Simulation summary

Pb₄MgS₅ (No. 166), under 1 GPa by HISS -> lowest ω_opt(Γ) (< 0 if imaginary) 33.04 1/cm
PNO (I212121), -1.6% uniaxial strain along [100] by DFT (PBEsol) -> lowest ω_opt(Γ) (< 0 if imaginary) 220.9 1/cm, average ε∞ 3.259, mean long-wavelength refractive index 1.805
ZrGeO₄ (No. 88), under biaxial strain of +1.5% in the (001) plane by HSE06 hybrid DFT -> lowest ω_opt(Γ) (< 0 if imaginary) 172.2 1/cm
2H-WSe₂ (No. 194) by r2SCAN+D3(BJ) -> lowest ω_opt(Γ) (< 0 if imaginary) 22.63 1/cm, lattice thermal conductivity at 300 K, averaged over x, y and z 39.96 W/(m K), lattice thermal conductivity κ⊥ (normal to c) at 300 K 58.36 W/(m K), phonon thermal conductivity along the c-axis at 300 K 3.167 W/(m K), directionally averaged lattice thermal conductivity at 300 K without isotope scattering 43.05 W/(m K); vs experiment: thermal conductivity = 2 W/(m K) (along c, bulk), thermal conductivity = 40 W/(m K) (in the basal plane, 295 K, time-domain thermoreflectance), thermal conductivity = 2.45 W/(m K) (along c, 295 K, time-domain thermoreflectance)
In₂CdF₄ (No. 139) by vdW-DF-cx -> lowest ω_opt(Γ) (< 0 if imaginary) 60.91 1/cm
Mg₂Ge₂PBi₃ (No. 5), [001], [010] shear strain component = +2.25% by DFT (PBEsol) -> lowest ω_opt(Γ) (< 0 if imaginary) 19.34 1/cm
YGaCO (No. 186) by HSE06 hybrid DFT -> lowest ω_opt(Γ) (< 0 if imaginary) 88.68 1/cm
Y₂Ag₂Se₃S (No. 8) by r2SCAN meta-GGA -> lowest ω_opt(Γ) (< 0 if imaginary) 40.98 1/cm, average ε∞ 6.776, mean long-wavelength refractive index 2.603
CdGeN₂ (No. 166) by AM05 -> lowest ω_opt(Γ) (< 0 if imaginary) 77.39 1/cm
SnGeSeTe (P21/m), +2% uniaxial strain along [010] by DFT-LDA -> lowest ω_opt(Γ) (< 0 if imaginary) 31.76 1/cm
CsAlBiH (P3m1) by PET-MAD-S 1.6 (machine-learned potential) -> lowest ω_opt(Γ) (< 0 if imaginary) 59.39 1/cm
GeCl₄ (No. 121) by rVV10 -> lowest ω_opt(Γ) (< 0 if imaginary) 63.18 1/cm
AgAu₂TeSe₃I (No. 8), +3% [001] uniaxial strain, lateral dimensions fixed by r2SCAN meta-GGA -> lowest ω_opt(Γ) (< 0 if imaginary) 19.55 1/cm
MgSnSe₃ (No. 148) by r2SCAN meta-GGA -> lowest ω_opt(Γ) (< 0 if imaginary) 66.19 1/cm
Pb₃HgSe₄ (No. 123) by HSE06 hybrid DFT -> lowest ω_opt(Γ) (< 0 if imaginary) -50.70 1/cm
Ge₄S₇Te (No. 6) by rVV10 -> lowest ω_opt(Γ) (< 0 if imaginary) 21.13 1/cm